First-principles data

Q: What does DFT (LDA) give for Y3ThGe3 (R3c) (compare: mixture)?
A: The V_LDA is 23.75 Å³ per atom and the LDA formation energy is -0.864 eV per atom.

Q: What does DFT (LDA) give for Zn2Ca6As2Se5 (#166) (compare: mixture)?
A: The V_LDA is 22.68 Å³ per atom and the LDA formation energy is -1.636 eV per atom.

Task: estimate the DFT (LDA) result for Pd15CuBeBi7 (P1) (compare: mixture).
Answer: V_LDA 16.94 Å³ per atom and LDA formation energy -0.237 eV per atom

Q: What does DFT (LDA) give for Re3Mo4W4Si22 (#12) (compare: mixture)?
A: The V_LDA is 13.00 Å³ per atom and the LDA formation energy is -0.473 eV per atom.

Q: What does DFT (LDA) give for PrNiRhAs2 (P4/nmm) (compare: mixture) (remark: 4f levels left out)?
A: The V_LDA is 16.53 Å³ per atom and the LDA formation energy is -0.955 eV per atom.

Task: estimate the DFT (LDA) result for Ni8Y3Ge8 (#139) (compare: mixture).
Answer: V_LDA 14.51 Å³ per atom and LDA formation energy -0.646 eV per atom

Q: What does DFT (LDA) give for Ba7Ta8O24 (Pm-3m) (compare: mixture)?
A: The V_LDA is 13.32 Å³ per atom and the LDA formation energy is -3.313 eV per atom.

Q: What does DFT (LDA) give for Zr12Cs4C9O6 (#147) (compare: mixture)?
A: The V_LDA is 24.16 Å³ per atom and the LDA formation energy is -1.616 eV per atom.

Task: estimate the DFT (LDA) result for SnTa4Hf2Sc4C8 (#10) (compare: mixture).
Answer: V_LDA 13.55 Å³ per atom, LDA formation energy -0.798 eV per atom and highest LDA on-site magnetic moment 0.00 Bohr magnetons

Task: estimate the DFT (LDA) result for Zn41Hf4Sc18 (#143) (compare: mixture).
Answer: V_LDA 16.05 Å³ per atom and LDA formation energy -0.361 eV per atom

Q: What does DFT (LDA) give for PdW2Ta (#129) (compare: mixture)?
A: The V_LDA is 15.51 Å³ per atom and the LDA formation energy is -0.203 eV per atom.

Task: estimate the DFT (LDA) result for Hf2MnIr (Fm-3m) (compare: mixture).
Answer: V_LDA 15.67 Å³ per atom and LDA formation energy -0.603 eV per atom

Task: estimate the DFT (LDA) result for Ru3ErSi2 (#74) (compare: mixture) (remark: 4f levels left out).
Answer: V_LDA 15.13 Å³ per atom and LDA formation energy -0.677 eV per atom

Task: estimate the DFT (LDA) result for Hf(CN2)2 (P42/mnm) (compare: mixture).
Answer: V_LDA 16.61 Å³ per atom and LDA formation energy -0.640 eV per atom

Q: What does DFT (LDA) give for AlB2 (#191) (compare: mixture)?
A: The V_LDA is 8.25 Å³ per atom and the LDA formation energy is -0.075 eV per atom.
In experiments on it, the formation enthalpy is -16 kcal/mol (298 K).

Task: estimate the DFT (LDA) result for CsNb2O4 (Pmm2) (compare: mixture).
Answer: V_LDA 15.33 Å³ per atom, LDA formation energy -2.717 eV per atom and highest LDA on-site magnetic moment 0.00 Bohr magnetons

Q: What does DFT (LDA) give for MnMo2Ti2 (#166) (compare: elements)?
A: The V_LDA is 13.98 Å³ per atom, the LDA formation energy is -0.184 eV per atom and the highest LDA on-site magnetic moment is 0.00 Bohr magnetons.

Task: estimate the DFT (LDA) result for GaFe3Te2 (#194) (compare: mixture).
Answer: V_LDA 17.81 Å³ per atom, LDA formation energy -0.098 eV per atom and highest LDA on-site magnetic moment 2.04 Bohr magnetons

Task: estimate the DFT (LDA) result for CuLa4Sb4 (#215) (compare: mixture).
Answer: V_LDA 29.70 Å³ per atom and LDA formation energy -1.104 eV per atom

Q: What does DFT (LDA) give for Th2O3Te (P4/nmm) (compare: mixture)?
A: The V_LDA is 17.35 Å³ per atom and the LDA formation energy is -3.535 eV per atom.

Task: estimate the DFT (LDA) result for L21 HfCo2Si (compare: mixture).
Answer: V_LDA 12.31 Å³ per atom, LDA formation energy -0.633 eV per atom and highest LDA on-site magnetic moment 0.56 Bohr magnetons

Task: estimate the DFT (LDA) result for ScMg2 (P-3m1) (compare: mixture).
Answer: V_LDA 22.03 Å³ per atom, LDA formation energy 0.000 eV per atom and highest LDA on-site magnetic moment 0.00 Bohr magnetons

Task: estimate the DFT (LDA) result for Ta24BeBa5O66 (#1) (compare: mixture).
Answer: V_LDA 12.98 Å³ per atom and LDA formation energy -3.243 eV per atom

Q: What does DFT (LDA) give for FeTb2Si2 (#12) (compare: elements) (remark: 4f levels left out)?
A: The V_LDA is 17.92 Å³ per atom and the LDA formation energy is -0.754 eV per atom.
In experiments on it, the volume is 19.24 Å³/atom (diffraction).